Calculated properties

When V2AlC (P63/mmc) is measured, the formation enthalpy is -188.3 kJ/mol (298 K, from measured equilibrium temperature). rVV10 predicts that rhombohedral V₂AlC (vanadium aluminium carbide) (#166) has a ΔEf of -0.41 eV/atom.
GGA-PBEsol gives cubic AlHfIrMg (#216) (remark: without LO-TO splitting) a highest-frequency Γ mode without LO–TO splitting of 340 cm^-1.
r2SCAN+rVV10 gives orthorhombic Ni₂Te (#63) (under biaxial strain of +1.5% in the (010) plane, other dimensions fixed) a lowest zone-centre optic mode frequency (negative when imaginary) of 77.12 cm^-1.
SevenNet-0 (machine-learned potential) gives rhombohedral AlInLa₂O₆ (#148) a ΔEf of -2.90 eV/atom.
MS2 gives rhombohedral AlAsCdSe (#160) (lattice parameters set to ZnAlAsSe values) a theoretical VBM–CBM gap of 2.14 eV.
HSE06 hybrid DFT predicts that triclinic AgCdCuGeSSe₃ (#1) has a ΔEf of -0.45 eV/atom.
r2SCAN meta-GGA predicts that hexagonal CsS₂Tb (#194) has a lowest zone-centre optic mode frequency (negative when imaginary) of 36.02 cm^-1.
PET-OMat-S (machine-learned potential) predicts that tetragonal LaP₂Zn₂ (#139) has an incompressibility of 79 GPa.
HSE06 hybrid DFT predicts that cubic CGeSc₃ (#221) has a volume of 17.4 Å³/atom.
r2SCAN meta-GGA gives rhombohedral Ti₃N₄ (trititanium tetranitride) (#166) a volume of 9.9 Å³/atom.
M06 gives trigonal CsGaHP (#156) a theoretical VBM–CBM gap of 2.79 eV.
GGA-PBEsol gives tetragonal AuP₂Si (#115) an incompressibility of 103 GPa.
r2SCAN meta-GGA predicts that Be2SeTe (I-42d) (+2.25% biaxial strain in the (100) plane, other dimensions held) has a theoretical direct gap Eg,dir of 2.773 eV.
PET-MAD-S 1.6 (machine-learned potential) predicts that rhombohedral LuS₂Tl (#166) has a ΔEf of -1.72 eV/atom.
r2SCAN meta-GGA gives rhombohedral CoO₃Ta (#148) (remark: doubtful) an electron effective mass of 2.15 m_0.
GGA-PBEsol gives CoCu8 (I4/mmm) (remark: without LO-TO splitting) a highest-frequency Γ mode without LO–TO splitting of 243 cm^-1.
DFT-LDA gives tetragonal CaHfN₂ (#129) (remark: doubtful: it includes the strain energy of another functional's geometry) a ΔEf of -1.73 eV/atom.
GGA-PBEsol predicts that rhombohedral NiSi₄Ti (#166) (+0.75% axial strain in the [11-20] direction) has a lowest zone-centre optic mode frequency (negative when imaginary) of 153.4 cm^-1.
LDA+U gives infinite-layer LaNiO₂ ((001) in-plane biaxial strain of -2.4%) a theoretical VBM–CBM gap of 0.00 eV.
SevenNet-0 (machine-learned potential) gives Hg5Se4Te (R3m) an incompressibility of 40 GPa.
GGA-PBEsol gives Ta3Sb (Pm-3n) a N(E) within ~0.2 eV of EF of 0.405 states/eV per atom.
B3PW91 gives tetragonal HfNi₄Sb₄TiZr (#82) a theoretical VBM–CBM gap of 1.38 eV.
GGA-PBEsol predicts that tetragonal F₅GaRb₂ (#123) has an elastic stiffness coefficient c33 of 94.90 GPa, an elastic stiffness coefficient c44 of 11.58 GPa, an isotropic Poisson ratio (VRH) of 0.269, a polycrystalline longitudinal elastic wave velocity vl of 3.408 km s⁻¹, a polycrystalline shear wave velocity of 1.917 km s⁻¹ and a Debye temperature from elastic constants of 239.2 K.
B1WC predicts that ZrTiSi2O8 (Immm) has a theoretical VBM–CBM gap of 2.70 eV.
MS2 gives MgHgSnPbP4 (I-4) (remark: doubtful: it includes the strain energy of another functional's geometry) a ΔE_mix vs. I-4 MgHgSn₂P₄ and I-4 MgHgPb₂P₄ of 0.232 meV per atom.
mBEEF gives K2NiF4-type dibarium stannate (-0.5% axial strain in the [001] direction) an E(ε) − E(0) of -0.177 meV per atom and a σ (uniaxial, tension positive) of -0.749 GPa.
HISS predicts that Pd2AgZn (Fm-3m) (at 16 GPa) has a N(E) within ~0.2 eV of EF of 0.112 states/eV per atom.
r2SCAN meta-GGA predicts that tetragonal CdMgS₄Zn₂ (#111) ((001) in-plane biaxial strain of -2%) has an E(ε) − E(0) of 4.041 meV per atom and an average in-plane stress (tensile positive) of -1.526 GPa.
GGA-PBEsol gives BaMg2Cu (R3m) an elastic stiffness coefficient c13 of 17.40 GPa, an elastic stiffness coefficient c33 of 28.70 GPa, an elastic stiffness coefficient c44 of 11.81 GPa, a Drude plasma energy ħω_p averaged over directions of 4.410 eV, a free-carrier plasma energy in the ab plane of 4.985 eV and a c-axis Drude plasma frequency of 2.939 eV.
GGA-PBEsol gives LiGaSn2O6 (R3) a volume of 10.9 Å³/atom.
DFT-LDA gives rhombohedral BiInO₃ (bismuth indate) (#161) (remark: doubtful: it includes the strain energy of another functional's geometry) a ΔEf of -1.71 eV/atom.
GGA-PBEsol gives monoclinic AgInTe₃Zr (#11) a G_Hill of 19.03 GPa, an E_Hill of 47.83 GPa, an isotropic Poisson ratio (VRH) of 0.257, a polycrystalline longitudinal elastic wave velocity vl of 2.904 km s⁻¹, a polycrystalline shear wave velocity of 1.662 km s⁻¹ and a Debye temperature from elastic constants of 181.1 K.